DFT results

When Ba$_{3}$SiSe$_{5}$ (space group I4/mcm) is calculated with GGA-PBEsol, the B$_{0}$ is 38 GPa. When LiSr$_{2}$NTe (space group P4/mmm) is calculated with GGA-PBEsol, the B$_{0}$ is 50 GPa. When WCo$_{3}$Al$_{2}$ (space group P4/mmm) is calculated with HSE, the B$_{0}$ is 244 GPa. We ran MACE-MPA-0 (machine-learned potential) on Mg$_{2}$Ge$_{2}$AsP$_{3}$ (space group C2) and found that its B$_{0}$ is 68 GPa. We ran GGA-PBEsol on Hf$_{3}$Zr (space group Cmmm) and found that its B$_{0}$ is 105 GPa. When RuAsP (space group Pmn21) is calculated with PET-OMat-S+D3(BJ) (machine-learned potential), the B$_{0}$ is 177 GPa. We ran r²SCAN on lanthanum orthoantimonate (space group I4$_{1}$/a) and found that its B$_{0}$ is 121 GPa. When In$_{3}$As$_{2}$N (space group I-4m2) is calculated with GGA-PBEsol, the B$_{0}$ is 72 GPa. When 1T-palladium ditelluride is calculated with GGA-PBEsol, the B$_{0}$ is 70 GPa. In experiments on it, the bulk modulus is 62.9 GPa (trigonal layered CdI2-type, powder, 300 K, high-pressure XRD). When KAgCdSeS (space group P-1) is calculated with GGA-PBEsol, the B$_{0}$ is 20 GPa. When WTiS$_{2}$Se$_{2}$ (space group R3m) is calculated with rVV10, the B$_{0}$ is 49 GPa. When Pb4CaTe5 (space group I4/mmm) is calculated with PET-OMat-S (machine-learned potential), the B$_{0}$ is 38 GPa. We ran AM05 on Nb$_{5}$Ni (space group P4/mmm) and found that its B$_{0}$ is 192 GPa. We ran PET-OMat-S (machine-learned potential) on KNaMg2As2 (space group P4mm) and found that its B$_{0}$ is 27 GPa. We ran GGA-PBEsol on V$_{2}$Cu$_{3}$Ir$_{3}$ (space group P-6m2) and found that its B$_{0}$ is 267 GPa. We ran GGA-PBEsol on K$_{2}$RuO$_{2}$F (space group P-3m1) and found that its B$_{0}$ is 94 GPa. We ran MACE-MPA-0 (machine-learned potential) on K$_{2}$Li$_{2}$PtO$_{4}$ (space group C2/m) and found that its B$_{0}$ is 65 GPa. We ran GGA-PBEsol on Sc4GeSe2P (space group P2/m) and found that its B$_{0}$ is 89 GPa. We ran HSE06+D3(BJ) on Hf4N4AtBr3 (space group Fmm2) and found that its B$_{0}$ is 48 GPa. When Zr$_{4}$AlAsN$_{2}$ (space group P-6m2) is calculated with GGA-PBEsol, the B$_{0}$ is 160 GPa. We ran MACE-MPA-0 (machine-learned potential) on cadmium orthogermanate (space group I-42m) and found that its B$_{0}$ is 61 GPa. We ran SevenNet-l3i5 (machine-learned potential) on Ti$_{3}$Pt$_{2}$PdIn$_{2}$Al (space group Amm2) and found that its B$_{0}$ is 114 GPa. When Ni$_{3}$Ga$_{2}$Zn (space group P-3m1) is calculated with GGA-PBEsol, the B$_{0}$ is 175 GPa. We ran GGA-PBEsol on hafnium monosilicide (space group Cmcm) and found that its B$_{0}$ is 163 GPa.